Simulation summary

* Hf2MnSe3S3 [Cm]: GGA-PBEsol (remark: doubtful: the gap is so narrow that the bands may be crossed or inverted) theoretical band gap 0.1 eV
* Cd3SnSe2Te2 [P4mm]: r²SCAN volume 27 Å³ per atom
* sulfur dioxide [Aea2], external pressure of 1 GPa: PBEsol+D3 volume 14 Å³ per atom; vs measured: SO2 (Aea2) at ambient pressure: volume 18.45 Å³/atom (143 K, diffraction)
* Ta-Pd compound Ta6Pd7 [R-3m]: r²SCAN bulk modulus 222 GPa
* SrHfN2O8 [P-3]: GGA-PBEsol extinction coefficient at 193 nm 0.538
* Sn2CSi5 [Cmm2]: r²SCAN formation energy 0.4 eV per atom
* WZrTiSe6 (tungsten zirconium titanium selenide) [Cm]: r²SCAN+rVV10 formation energy -1.0 eV per atom
* Cu-In compound CuIn3 [P3m1]: PET-MAD-S 1.6 (machine-learned potential) volume 22 Å³ per atom
* NbAu3Ni [C2/c]: PET-OMat-S (machine-learned potential) volume 16 Å³ per atom
* La8Pt2Se2TeS3 [C2/m], -0.75% biaxial strain in the (100) plane: r²SCAN lattice constant a 15.00 Å, lattice constant b 8.406 Å, lattice constant c 8.574 Å, density 7.017 g/cm³, mean distance to the nearest neighbour 2.948 Å, shortest distance from Se to its first shell of neighbours 3.002 Å
* Ti2N2O [C2/m]: r²SCAN mean distance from the Ti site to its first shell of neighbours 2.105 Å
* RhSn2 [Cmce]: r²SCAN longest distance from Rh to its first shell of neighbours 2.908 Å
* Ti-Rh compound Ti8Rh [I4/mmm]: BEEF-vdW volume 17 Å³ per atom
* Sc-Fe-Co compound Sc2FeCo3 [R-3m]: DFT-LDA (remark: doubtful) shear modulus (Hill average) 73.92 GPa, Young's modulus (Hill average) 195.7 GPa, elastic constant C11 290.7 GPa, elastic constant C12 114.0 GPa, elastic constant C13 134.0 GPa, elastic constant C33 323.2 GPa
* Mo2NbVSe8 [Pmm2]: HSE06+D3(BJ) formation energy -0.8 eV per atom
* Zr-Pd-Ga compound ZrPd6Ga [Cmmm], chemically ordered, Cmmm: PET-OMat-S (machine-learned potential) formation energy -0.7 eV per atom
* Cr-Ir compound Cr3Ir [Pm-3n]: r²SCAN volume 12 Å³ per atom; vs measured: volume 12.71 Å³/atom (diffraction)
* Rh-Al compound Rh5Al3 [Cmmm]: HSE12s+SOC volume 13 Å³ per atom
* Ba-Ni-Au compound Ba4NiAu [C2/m]: GGA-PBEsol theoretical band gap 0.0 eV
* CsPdAu3C6N6 [P312]: GGA-PBEsol (remark: doubtful: the average over energy may be far from the value at the Fermi level itself, and can even change the other way) density of states within about 0.4 eV of the Fermi level 0.327 states/eV per atom
* Ti3NbAl12 [Im-3m]: rev-vdW-DF2 volume 16 Å³ per atom
* Ca4N2ClI [R-3m]: GGA-PBEsol formation energy -1.5 eV per atom
* In5AlAs3Sb3 [Amm2]: BEEF-vdW formation energy 0.0 eV per atom
* Sr2WO4 (strontium tungsten oxide) [I4/mmm]: GGA-PBEsol formation energy -2.6 eV per atom